Within DFT-LDA, neutral V(N) in willemite-II trisilicon tetranitride (calculated in a cell of 28 atoms) is found to have a total spin magnetic moment of the cell of 0.999 μB and a maximum local spin moment of 0.090 μB. Cu3InO2(0001) surface (space group No. 166) (9.7 Å thick layer) was studied in GGA-PBEsol, where its DOS within ~0.2 eV of EF equals 0.061 states/eV per atom. The (100) surface of tantalum monoarsenide (TaAs) (space group No. 109) (8.6 Å thick layer) was studied in GGA-PBEsol, where its vacuum work function equals 4.83 eV. Within r²SCAN+SOC, TaWMo (space group I4mm) is found to have a DOS within ~0.4 eV of EF of 0.406 states/eV per atom. Within PET-OMat-S (machine-learned potential), TaSi (space group Fm-3m) is found to have a cell volume per atom of 17.1 A^3/atom. Ti(V) in AuSbV2O7 (space group No. 5) (doped with 16.7% titanium) was studied in PW91+U, where its calculated max. energy gap near EF equals 0.748 eV and its calculated HOMO-LUMO energy gap ΔEHL equals 0.000 eV. Within revPBE, PtTaSi2(100) surface (space group No. 31) (7.0 Å thick layer) is found to have a conduction band minimum below the vacuum level of 4.43 eV. Within GGA-PBEsol, neutral Zr(Ti) in TiZrHfN3 (space group No. 156) (calculated in a cell of 24 atoms) is found to have a DOS within ~0.4 eV of EF of 0.331 states/eV per atom. Experiment gives ZrS2 (P-3m1) an ionisation energy of 6.9 eV (single crystal, (001) face, photoemission threshold). Within PBE+D3(BJ), a two-dimensional (2D) nanosheet of zirconium disulphide (ZrS2) (space group No. 164) (3L) is found to have an ionization potential (IP) of 6.36 eV. Within PBE+D3(BJ), neutral V(Ga) in GaInPSb (space group No. 160) (-0.75% biaxial epitaxial strain on (0001) (ordered-phase indexing), 28-atom simulation cell, elemental phases as reference) (remark: doubtful: it includes the strain energy of another functional's geometry) is found to have an E_f of 1.85 eV. Within GGA-PBE, MoGeSi(100) surface (space group No. 107) (8.1 Å thick layer) is found to have a DOS within ~0.2 eV of EF of 0.631 states/eV per atom. S(N) (site 1 of 4) in Mg2GeSiN4 (space group No. 7) (doped with 12.5% sulfur) was studied in r2SCAN meta-GGA, where its total spin magnetic moment of the cell equals 0.980 μB and its maximum local spin moment equals 0.130 μB. As measured, the (110) surface of GaSb (F-43m) has a work function of 4.76 eV (single crystal, (110) face, p-type). Within GGA-PBE, cubic gallium(III) antimonide(110) surface (6.5 Å thick layer) is found to have a vacuum work function of 4.52 eV. Within GGA-PBE, Al5PAs2Sb2 (space group No. 8) is found to have an a of 13.76 Å, a unit-cell parameter b of 4.159 Å and a lattice parameter c of 10.19 Å. Experimentally, TiO2 (rutile, P42/mnm) has a mean surface energy of 2.2 J/m² (anhydrous surface). The (001) surface of titanium(IV) oxide (TiO2) (space group No. 62) (9.1 Å thick layer) was studied in WC (remark: doubtful: it includes the strain energy of another functional's geometry), where its surface energy equals 0.91 J/m2. Within HSE06 hybrid DFT, LiSbSe2 (space group No. 11) is found to have a calculated band gap of 0.21 eV. In the lab, Al0.5In0.5N (alloy, wurtzite, P63mc) shows an optical gap of 2.56 eV (film, sputtered on sapphire, degenerate n-type 10^20-10^21 cm-3, Burstein-Moss shifted). Within GW (G0W0 from PBE), ordered Al0.5In0.5N (space group No. 156) is found to have a calculated band gap of 1.75 eV. The (100) surface of Co2ZrSi2 (space group I4/mmm) (7.4 Å film) was studied in GGA-PBEsol, where its surface energy equals 2.89 J/m2. Mn2CaP2(11-20) surface (space group No. 164) (5.6 Å thick layer) was studied in r2SCAN meta-GGA (remark: doubtful: it includes the strain energy of another functional's geometry), where its surface energy equals 1.12 J/m2. As(O) (site 4 of 4) in TiZr2HfO8 (space group No. 3) (doped with 4.17% arsenic) was studied in GGA-PBEsol, where its maximum local spin moment equals 0.323 μB. A neutral As vacancy in Al4P3As (space group Cm) (32-atom cell, from the pure elements) was studied in DFT-LDA (remark: doubtful: it includes the strain energy of another functional's geometry), where its E_f equals 4.06 eV. AlIn2As3(100) surface (space group No. 119) (8.4 Å thick layer) was studied in GGA-PBEsol, where its surface energy equals 0.62 J/m2. Within PBE+D3(BJ), a two-dimensional (2D) nanosheet of SnNbS4 (space group No. 10) (2L) is found to have a mean nearest-neighbour distance of 2.476 Å, a vertical height h between the lowest and highest atoms of 8.605 Å and an average layer spacing d_avg of 5.642 Å. Within PET-OMat-S (machine-learned potential), neutral V(N) (site 8 of 16) in Si2GeN4 (space group No. 1) (relative to the pure elements, supercell of 28 atoms) is found to have an E_f of 3.79 eV.